First-principles data

With r2SCAN+D3(BJ), we obtain for Hf$_{3}$Se$_{5}$Te$_{3}$Ti in P3m1, #156 (+2.4% [1-100] uniaxial strain) a lattice parameter a of 3.831 angstrom, a unit-cell parameter c of 25.49 angstrom, a ρ of 7.075 g/cc, a mean nearest-neighbor separation of 2.706 angstrom, a smallest first-neighbour distance of tellurium of 2.809 angstrom and a longest Te–X distance (X = first-shell neighbor) of 2.861 angstrom.
With r2SCAN+rVV10, we obtain for NiN4H6O4 in C2/m (remark: doubtful: two programs disagree under rev-vdW-DF2) a lattice parameter a of 7.160 angstrom and a unit-cell parameter c of 4.394 angstrom.
Calculations on AgZn$_{5}$ in Cmmm, #65 (-0.75% [010] uniaxial strain) with r2SCAN yield a lattice parameter a of 3.880 angstrom, a cell parameter along the b axis of 11.73 angstrom, a unit-cell parameter c of 3.842 angstrom, a ρ of 8.258 g/cc, a mean nearest-neighbor separation of 2.693 angstrom and a smallest first-neighbour distance of zinc of 2.674 angstrom.
Calculations on Cl$_{6}$InY in C2/c, #15 with rev-vdW-DF2 yield a lattice parameter a of 12.06 angstrom, a cell parameter along the b axis of 11.49 angstrom, a unit-cell parameter c of 6.599 angstrom, a ρ of 3.076 g/cc, a mean nearest-neighbor separation of 2.581 angstrom and a β (conventional cell) of 100.4 deg.
Calculations on Te in P3$_{1}$21, #152 (+1.2% [0001] uniaxial strain) with HSE06 yield a lattice parameter a of 4.612 angstrom, a unit-cell parameter c of 5.871 angstrom, a ρ of 5.877 g/cc, a mean nearest-neighbor separation of 2.801 angstrom, a smallest first-neighbour distance of tellurium of 2.801 angstrom and a longest Te–X distance (X = first-shell neighbor) of 2.801 angstrom. In the lab, unstrained Te (A8, P3121) shows a = 4.45 Å (293 K). In the lab, unstrained Te (hexagonal chains, P3121) shows a density of 6.25 g/cm³ (298 K).
With PBEsol, we obtain for Co$_{5}$Si$_{3}$U in P4/mmm, #123 ((001) plane strained biaxially by +0.75%) a lattice parameter a of 3.878 angstrom, a ρ of 9.174 g/cc, a mean nearest-neighbor separation of 2.371 angstrom, a smallest first-neighbour distance of silicon of 2.266 angstrom, a longest Si–X distance (X = first-shell neighbor) of 2.554 angstrom and an out-of-plane strain normal to (001) of -3.956 %.
With r2SCAN, we obtain for Hf$_{5}$O$_{2}$Zn$_{2}$Zr in Amm2, #38 (at 16 GPa) a lattice parameter a of 8.518 angstrom, a cell parameter along the b axis of 3.280 angstrom, a unit-cell parameter c of 10.71 angstrom, a ρ of 12.72 g/cc, a mean nearest-neighbor separation of 2.298 angstrom and a smallest first-neighbour distance of zirconium of 2.224 angstrom.
Calculations on Br$_{2}$CSe$_{4}$ in Pna2$_{1}$, #33 (+1.5% [010] uniaxial strain) with HSE06+D3 yield a lattice parameter a of 21.12 angstrom, a cell parameter along the b axis of 4.508 angstrom, a unit-cell parameter c of 8.548 angstrom, a ρ of 3.980 g/cc, a mean nearest-neighbor separation of 2.114 angstrom and a smallest first-neighbour distance of carbon of 1.828 angstrom. In the lab, Br2CSe4 (Pna21) shows a = 21.169, b = 4.176, c = 8.496 Å (diffraction, on the paper's own axes).
With r2SCAN, we obtain for As$_{2}$MoTi in Pmc2$_{1}$, #26 (-2% [001] uniaxial strain) a lattice parameter a of 3.445 angstrom, a cell parameter along the b axis of 6.450 angstrom, a unit-cell parameter c of 5.979 angstrom, a ρ of 7.342 g/cc, a mean nearest-neighbor separation of 2.501 angstrom and a smallest first-neighbour distance of titanium of 2.489 angstrom.
Calculations on B8 MgTe with HSE06 yield a lattice parameter a of 4.196 angstrom, a unit-cell parameter c of 6.830 angstrom, a ρ of 4.844 g/cc, a mean nearest-neighbor separation of 2.964 angstrom, a smallest first-neighbour distance of magnesium of 2.964 angstrom and a longest Mg–X distance (X = first-shell neighbor) of 2.964 angstrom. In experiments on MgTe (phase not stated), the density is 3.86 g/cm³.
With r2SCAN, we obtain for Sc$_{5}$SiTe$_{4}$ in I4/m, #87 a lattice parameter a of 9.246 angstrom, a unit-cell parameter c of 5.774 angstrom, a ρ of 5.136 g/cc and a mean nearest-neighbor separation of 2.754 angstrom.
Calculations on Ta2V2CrRh in Pm with r2SCAN yield a lattice parameter a of 4.324 angstrom, a cell parameter along the b axis of 4.331 angstrom, a unit-cell parameter c of 5.157 angstrom, a ρ of 11.71 g/cc and a mean nearest-neighbor separation of 2.628 angstrom.
With r2SCAN, we obtain for AgAuPd$_{2}$Pt$_{7}$ in Cm, #8 ((010) plane strained biaxially by +1%) a lattice parameter a of 14.55 angstrom, a cell parameter along the b axis of 3.851 angstrom, a unit-cell parameter c of 6.337 angstrom, a ρ of 18.18 g/cc, a mean nearest-neighbor separation of 2.753 angstrom and a smallest first-neighbour distance of platinum of 2.729 angstrom.
Calculations on C$_{6}$H$_{4}$F$_{4}$Br$_{2}$P$_{2}$ in P-1, #2 with HSE06+D3 yield a lattice parameter a of 6.038 angstrom, a cell parameter along the b axis of 6.583 angstrom, a unit-cell parameter c of 8.722 angstrom, a ρ of 2.117 g/cc, a mean nearest-neighbor separation of 1.336 angstrom and a smallest first-neighbour distance of carbon of 1.087 angstrom.
With r2SCAN+D3(BJ), we obtain for HfSe$_{10}$Sn$_{4}$ in P-3m1, #164 ((0001) plane strained biaxially by +1%) a lattice parameter a of 3.847 angstrom, a unit-cell parameter c of 30.89 angstrom, a ρ of 6.053 g/cc, a mean nearest-neighbor separation of 2.712 angstrom, a smallest first-neighbour distance of hafnium of 2.685 angstrom and a longest Hf–X distance (X = first-shell neighbor) of 2.685 angstrom.
With HSE06, we obtain for FeOSe in P2$_{1}$/c, #14 (at 15 GPa) a lattice parameter a of 5.196 angstrom, a cell parameter along the b axis of 5.092 angstrom, a unit-cell parameter c of 5.210 angstrom, a ρ of 7.491 g/cc, a mean nearest-neighbor separation of 1.884 angstrom and a smallest first-neighbour distance of oxygen of 1.831 angstrom.
Calculations on AsGa$_{4}$In$_{3}$P$_{6}$ in Cm, #8 ((100) plane strained biaxially by -1.5%) with r2SCAN yield a lattice parameter a of 17.68 angstrom, a cell parameter along the b axis of 3.945 angstrom, a unit-cell parameter c of 9.686 angstrom, a ρ of 4.686 g/cc, a mean nearest-neighbor separation of 2.391 angstrom and a smallest first-neighbour distance of phosphorus of 2.329 angstrom.
Calculations on BaIO$_{6}$Rh in P312, #149 (at 10 GPa) with HSE06 (remark: doubtful: two programs disagree under PBEsol) yield a lattice parameter a of 5.122 angstrom and a mean nearest-neighbor separation of 1.956 angstrom.
With r2SCAN, we obtain for Au$_{2}$Sb$_{2}$Sn in R-3m, #166 a lattice parameter a of 4.146 angstrom, a unit-cell parameter c of 24.28 angstrom, a ρ of 10.42 g/cc, a mean nearest-neighbor separation of 2.851 angstrom, a smallest first-neighbour distance of antimony of 2.857 angstrom and a longest Sb–X distance (X = first-shell neighbor) of 3.052 angstrom.
With rVV10, we obtain for C51H33Cl3O4S4 in P1 a lattice parameter a of 8.849 angstrom, a cell parameter along the b axis of 9.280 angstrom, a unit-cell parameter c of 13.37 angstrom, a ρ of 1.547 g/cc, a mean nearest-neighbor separation of 1.212 angstrom and a smallest first-neighbour distance of sulfur of 1.464 angstrom. In the lab, it shows a = 8.976, b = 9.301, c = 13.594 Å (single crystal, 150 K, single-crystal X-ray diffraction, on the paper's own axes).
With r2SCAN, we obtain for Fe$_{3}$IrSi$_{4}$ in R3, #146 a lattice parameter a of 6.401 angstrom, a unit-cell parameter c of 7.837 angstrom, a ρ of 8.457 g/cc and a mean nearest-neighbor separation of 2.302 angstrom.
With PBEsol, we obtain for RuPtCoAl₃ in P4mm ((001) plane strained biaxially by -1.5%) a lattice parameter a of 2.942 angstrom, a unit-cell parameter c of 8.792 angstrom, a ρ of 9.513 g/cc, a mean nearest-neighbor separation of 2.507 angstrom, a smallest first-neighbour distance of cobalt of 2.446 angstrom and a longest Co–X distance (X = first-shell neighbor) of 2.942 angstrom.
With r2SCAN, we obtain for Ca$_{2}$Cd$_{3}$Cu$_{2}$ in C2/m, #12 ((001) plane strained biaxially by +1.6%) a lattice parameter a of 10.41 angstrom, a cell parameter along the b axis of 4.428 angstrom, a unit-cell parameter c of 7.411 angstrom, a ρ of 5.845 g/cc, a mean nearest-neighbor separation of 2.782 angstrom and a smallest first-neighbour distance of cadmium of 2.687 angstrom.
Calculations on Ti3InO in Cmcm (at 3 GPa) with r2SCAN yield a lattice parameter a of 3.041 angstrom, a cell parameter along the b axis of 11.01 angstrom, a unit-cell parameter c of 8.740 angstrom, a ρ of 6.229 g/cc, a mean nearest-neighbor separation of 2.219 angstrom and a smallest first-neighbour distance of oxygen of 2.044 angstrom.
With r2SCAN, we obtain for As$_{3}$B$_{4}$Ga$_{2}$Sb$_{3}$ in P3m1, #156 a lattice parameter a of 3.758 angstrom, a unit-cell parameter c of 18.57 angstrom, a ρ of 5.650 g/cc and a mean nearest-neighbor separation of 2.233 angstrom.
Calculations on Cs$_{2}$H$_{6}$MnNa in P-3m1, #164 with PBEsol yield a lattice parameter a of 6.173 angstrom, a unit-cell parameter c of 5.598 angstrom, a ρ of 3.144 g/cc, a mean nearest-neighbor separation of 2.003 angstrom, a smallest first-neighbour distance of cesium of 3.031 angstrom and a longest Cs–X distance (X = first-shell neighbor) of 3.119 angstrom.
With r2SCAN+D3(BJ), we obtain for HfSe$_{4}$Sn in P-3m1, #164 ((0001) plane strained biaxially by -1%) a lattice parameter a of 3.747 angstrom, a unit-cell parameter c of 12.52 angstrom, a ρ of 6.689 g/cc, a mean nearest-neighbor separation of 2.677 angstrom, a smallest first-neighbour distance of tin of 2.690 angstrom and a longest Sn–X distance (X = first-shell neighbor) of 2.690 angstrom.
With PBEsol, we obtain for CoPtSnU$_{2}$ in Pmc2$_{1}$, #26 a lattice parameter a of 3.341 angstrom, a cell parameter along the b axis of 7.457 angstrom, a unit-cell parameter c of 7.685 angstrom, a ρ of 14.72 g/cc and a mean nearest-neighbor separation of 2.683 angstrom.
With r2SCAN+D3(BJ), we obtain for oxammite (C$_{2}$H$_{10}$N$_{2}$O$_{5}$) a lattice parameter a of 7.960 angstrom, a cell parameter along the b axis of 10.29 angstrom, a ρ of 1.580 g/cc, a mean nearest-neighbor separation of 1.097 angstrom, a smallest first-neighbour distance of carbon of 1.255 angstrom and a longest C–X distance (X = first-shell neighbor) of 1.257 angstrom. Experimentally, it has a = 8.035, b = 10.309, c = 3.795 Å (diffraction, on the paper's own axes).
Calculations on ordered Hg$_{0.4}$Zn$_{0.6}$Te in I-4m2, #119 ((001) plane strained biaxially by +3%) with r2SCAN yield a lattice parameter a of 4.570 angstrom, a unit-cell parameter c of 30.55 angstrom, a ρ of 6.431 g/cc, a mean nearest-neighbor separation of 2.733 angstrom, a smallest first-neighbour distance of tellurium of 2.686 angstrom and a longest Te–X distance (X = first-shell neighbor) of 2.841 angstrom.
Calculations on B5AlP5As in P3m1 (-1.5% uniaxial strain along [11-20]) with r2SCAN yield a lattice parameter a of 3.304 angstrom, a unit-cell parameter c of 16.82 angstrom, a ρ of 3.275 g/cc, a mean nearest-neighbor separation of 2.006 angstrom, a smallest first-neighbour distance of aluminum of 2.207 angstrom and a longest Al–X distance (X = first-shell neighbor) of 2.373 angstrom.
With PBEsol, we obtain for Co$_{3}$IrNi$_{2}$Ru$_{2}$ in Pmmm, #47 ((001) plane strained biaxially by +1.5%) a lattice parameter a of 3.629 angstrom, a cell parameter along the b axis of 3.658 angstrom, a unit-cell parameter c of 7.104 angstrom, a ρ of 12.12 g/cc, a mean nearest-neighbor separation of 2.519 angstrom and a smallest first-neighbour distance of nickel of 2.495 angstrom.